Task: estimate the r2SCAN meta-GGA result for CrGa3Pt4Sr2 [P-4m2].
Answer: quadrupole coupling size (Cr) 0.775 MHz and highest NQR line (Cr) 0.387 MHz

Task: estimate the r2SCAN+rVV10 result for CsCuHfSe2Te [P2_1/m].
Answer: quadrupole coupling size (Cu) 11.8 MHz, highest NQR line (Cu) 5.92 MHz, field gradient Vzz (Hf) -9.66 ×10²¹ V/m², field gradient's asymmetry (Hf) 0.12, quadrupole coupling size (Hf) 787 MHz and highest NQR line (Hf) 169 MHz

Task: estimate the r2SCAN meta-GGA result for Cu2InS4Sn [I-42m].
Answer: quadrupole coupling size (In) 55.1 MHz, highest NQR line (In) 9.19 MHz, field gradient Vzz (Sn) 1.68 ×10²¹ V/m², field gradient's asymmetry (Sn) 0.00, field gradient Vzz (S) -5.55 ×10²¹ V/m² and field gradient's asymmetry (S) 0.68

Q: What does r2SCAN meta-GGA give for Ir2SrZn [R-3m]?
A: The quadrupole coupling size (Zn) is 34.1 MHz and the highest NQR line (Zn) is 10.2 MHz.

Task: estimate the r2SCAN+rVV10 result for BiNPtSr2 [P4/mmm].
Answer: quadrupole coupling size (Bi) 743 MHz, highest NQR line (Bi) 124 MHz, field gradient Vzz (N) -2.55 ×10²¹ V/m², field gradient's asymmetry (N) 0.00, quadrupole coupling size (N) 1.26 MHz and highest NQR line (N) 0.947 MHz

Q: What does r2SCAN meta-GGA give for F4LuRb [Cmcm]?
A: The quadrupole coupling size (Lu) is 1608 MHz and the highest NQR line (Lu) is 344 MHz.

Q: What does r2SCAN meta-GGA give for Ca2Ge2InRh5 [P4/mbm]?
A: The quadrupole coupling size (In) is 90.9 MHz, the highest NQR line (In) is 15.2 MHz, the field gradient Vzz (Ge) is -3.62 ×10²¹ V/m², the field gradient's asymmetry (Ge) is 0.42, the quadrupole coupling size (Ge) is 17.2 MHz and the highest NQR line (Ge) is 2.82 MHz.

Q: What does r2SCAN meta-GGA give for CrNiPtV [Pmmm]?
A: The quadrupole coupling size (Cr) is 4.85 MHz, the highest NQR line (Cr) is 2.53 MHz, the field gradient Vzz (Ni) is -0.52 ×10²¹ V/m², the field gradient's asymmetry (Ni) is 0.51, the quadrupole coupling size (Ni) is 2.03 MHz and the highest NQR line (Ni) is 1.06 MHz.

Q: What does r2SCAN meta-GGA give for AlCa2Ge4Ni3 [P-4m2]?
A: The quadrupole coupling size (Al) is 2.52 MHz and the highest NQR line (Al) is 0.755 MHz.

Q: What does r2SCAN+rVV10 give for Ta2NiTe6 [C2/m]?
A: The quadrupole coupling size (Ta) is 569 MHz and the highest NQR line (Ta) is 121 MHz.

Q: What does r2SCAN meta-GGA give for orthorhombic bismuth orthovanadate?
A: The quadrupole coupling size (V) is 4.59 MHz and the highest NQR line (V) is 0.949 MHz.
As measured, BiVO4 (C2/c) has a quadrupole coupling of 4.97 MHz (for V, for ⁵¹V, by solid-state nuclear magnetic resonance, on a polycrystal).

Q: What does r2SCAN meta-GGA give for AsCdGePSn [P1]?
A: The quadrupole coupling size (Ge) is 48.0 MHz, the highest NQR line (Ge) is 7.96 MHz, the field gradient Vzz (As) is 6.35 ×10²¹ V/m², the field gradient's asymmetry (As) is 0.76, the quadrupole coupling size (As) is 47.8 MHz and the highest NQR line (As) is 26.1 MHz.